DFT results

With hybrid DFT (HSE06), we obtain for a vacant sulfur site (Va(S)) in Ag2BeGeS4 in I-4 a transition level above valence band (+2/0) of 0.54 eV and a transition level below conduction band (+2/0) of 2.12 eV.
With hybrid DFT (HSE06), we obtain for a barium germanate(011) slab in P212121 (terminated by BaO over O, from the bulk band edges) an electron affinity of 0.84 eV.
Calculations on a nitrogen substitutional on oxygen (N(O)) in monoclinic lanthanum vanadate (atomic position 4e: 0.34, 0.61, 0.02) with hybrid DFT (HSE06) (remark: further charges may be stable) yield a transition level above valence band (+3/+1) of 1.93 eV, a transition level below conduction band (+3/+1) of 3.22 eV, a transition level above valence band (+1/-1) of 2.23 eV and a transition level below conduction band (+1/-1) of 2.92 eV.
Calculations on ScInTe3 in Cmc21 with r2SCAN+rVV10 yield an exfoliation energy of 16.3 meV/Å², an exfoliation energy of 49 meV/atom and a layer ionisation energy of 5.45 eV.
Calculations on antisite sulfur on the bismuth sublattice (S(Bi)) in Bi2TeS2 in R3m (3a (0, 0, 0)) with r2SCAN+rVV10 with HSE06 band edges yield a unpaired electrons (charge +1) of 0.00, a unpaired electrons (charge 0) of 1 and a unpaired electrons (charge -1) of 0.00.
With DFT (r2SCAN), we obtain for an YCoGe(100) slab in Pnma (terminated by Ge over Co) a moment within spheres of topmost atoms (Co) of 0.92 μB.
With DD-RSH-CAM, we obtain for a hydrogen interstitial (H(i)) in Ba2Ge2Te5 in Pna21 a transition level above valence band (+1/-1) of 1.16 eV and a transition level below conduction band (+1/-1) of 0.33 eV.
With r2SCAN+rVV10 with HSE06 band edges, we obtain for a lithium substitutional on magnesium (Li(Mg)) in Mg2CdTe3 in Cc (4a (0.0, 0.25, 0.5)) (remark: further charges may be stable) a zero phonon line (electron capture at charge 0) of 2.20 eV, a relaxation energy (electron capture at charge 0) of 0.44 eV, a mean phonon energy (electron capture at charge 0) of 23 meV, a lower bound on the Huang Rhys factor (electron capture at charge 0) of 19.0, a classical barrier to nonradiative capture (electron capture at charge 0) of 1.76 eV and an emission peak if radiative (electron capture at charge 0) of 1.76 eV.
With DFT (r2SCAN), we obtain for the (11-1) surface of Ba5Nb2O9(O2) in C2/c (ending in O over Ba3O4, from the bulk band edges) an electron affinity of 0.37 eV.
With hybrid DFT (HSE06), we obtain for a selenium interstitial (Se(i)) in ordered MgTe0.5Se0.5 in P3m1 a transition level above valence band (+1/0) of 0.47 eV, a transition level below conduction band (+1/0) of 2.20 eV, a transition level above valence band (0/-2) of 1.65 eV and a transition level below conduction band (0/-2) of 1.02 eV.
With DFT (r2SCAN), we obtain for Ta3S2 in Aem2 a volume of 18.3 Å³/atom. Measurements on Ta3S2 (Aem2) find a volume of 18.05 Å³/atom (diffraction).
Calculations on a vanadium substitutional on magnesium in Mg3SeS2 in Immm (4i position, fractional coordinates 0, 0, 0.33) with hybrid DFT (HSE06) yield a transition level above valence band (+1/0) of 0.97 eV and a transition level below conduction band (+1/0) of 2.25 eV.